Simulation summary

- trigonal Ti3SrBa2O9 (P-3m1, no. 164), -1% strain applied along the [11-20] axis: vdW-DF2 mean electron mass 0.61 electron masses
- monoclinic Fe4Sc2O9 (P2_1/c, no. 14): r2SCAN net moment 0.0 μB per atom
- tetragonal LiOH (P4/nmm, no. 129), +2% equibiaxial strain in (001), other strain components zero: r2SCAN+D3(BJ) calculated band gap 4.9 eV
- rhombohedral WCa3O6 (R-3, no. 148), biaxially strained by -2% in the (0001) plane: CHGNet 0.3.0 (machine-learned potential) energy relative to the unstrained cell 4.454 meV/atom, mean in-plane stress, positive in tension -2.491 GPa
- SbVN2Cl2, two-dimensional (2D) nanosheet: MS2 calculated band gap 0.0 eV
- cubic Co3S4 (Fd-3m, no. 227), biaxially strained by -1% in the (001) plane: PET-MAD-S 1.6 (machine-learned potential) energy relative to the unstrained cell 2.283 meV/atom, mean in-plane stress, positive in tension -2.650 GPa
- GeSi3O8 (C2/m), +2% biaxial strain in the (100) plane, other dimensions held: PBE mean electronic relative permittivity 3.774, long-wavelength refractive index (mean over directions) 1.943
- MgZn2O3 (I-4m2), +2.4% biaxial strain in the (001) plane: rigid-ion Morse (force field) (remark: without LO-TO splitting) top optical phonon 632 cm⁻¹
- t-Te: PBE elastic constant C33 64.34 GPa, elastic constant C44 29.62 GPa, Poisson's ratio (Hill average) 0.210, longitudinal speed of sound in a polycrystal 2.583 km/s, transverse speed of sound in a polycrystal 1.565 km/s, elastic Debye temperature 157.7 K [experiment: C33 = 70.8 GPa (trigonal, single crystal, 298 K), C44 = 31 GPa, Poisson's ratio = 0.33 (hexagonal), longitudinal speed of sound = 2610 m/s (hexagonal, 293 K), transverse speed of sound = 1.41 km/s (polycrystal, 98% dense, ultrasonic pulse-echo), Debye temperature = 153 K (low-temperature value)]
- cubic K2TeBr6: PBE0@PBE calculated smallest direct gap 3.534 eV
- cubic PbTiO3 (Pm-3m), started as Pm-3m: PBEsol0 calculated band gap 3.4 eV
- SnTa2CGe2 (I-4m2): PET-OMat-S (machine-learned potential) energy of formation 0.2 eV per atom
- calcite-type ScBO3, under 3 GPa pressure: PBE (remark: without LO-TO splitting) top optical phonon 1205 cm⁻¹
- monoclinic ordered TaW0.5Mo1.5C3 (Cm, no. 8), +1.5% strain applied along the [001] axis: PET-OMat-S (machine-learned potential) energy relative to the unstrained cell 2.698 meV/atom, uniaxial stress, positive in tension 4.023 GPa
- SnTe, sheet, +1.5% uniaxial strain in its plane, at right angles to a shortest lattice vector: PBEsol (remark: doubtful: the k-points may have missed a band edge, or a crossing of bands) ionization potential 4.0 eV
- orthorhombic AlCuF4 (Cmmm, no. 65), under 0.5 GPa pressure: PBE+D3(BJ) lowest optical phonon at the zone centre (negative if imaginary) -37.51 cm⁻¹
- rhombohedral B5P3As2 (R3m, no. 160): LDA hole mass (harmonic mean over directions) 0.278 m_e
- tetragonal RhSr2O4 (I4/mmm, no. 139), under 6 GPa pressure: r2SCAN calculated band gap 0.0 eV
- hexagonal GeC (P6_3/mmc, no. 194): r2SCAN+D3(BJ) lattice constant a 3.212 Å, lattice constant c 7.244 Å, density 4.344 g/cm³, mean distance to the nearest neighbour 1.854 Å, shortest distance from Ge to its first shell of neighbours 1.854 Å, longest distance from Ge to its first shell of neighbours 1.854 Å
- FeCl3, two-dimensional (2D) nanosheet: LDA net moment 0.0 μB per atom
- SnPt3Se8, sheet: WC electron affinity 4.5 eV
- tetragonal ordered Zr0.5Ti0.5Se2 (P-4m2, no. 115): SevenNet-l3i5 (machine-learned potential) volume 23 Å³ per atom [experiment: Zr0.5Ti0.5Se2 (P2/m): volume = 23.13 Å³/atom (diffraction)]
- orthorhombic ZrS2 (Pca2_1, no. 29): LDA (remark: doubtful: it includes the strain energy of another functional's geometry) energy of formation -1.7 eV per atom [experiment: ZrS2 (P-3m1): formation enthalpy = -573 kJ/mol (powder, assessed value from the OECD NEA thermochemical review)]
- SnO, two-dimensional (2D) nanosheet: PW91 ionization potential 5.1 eV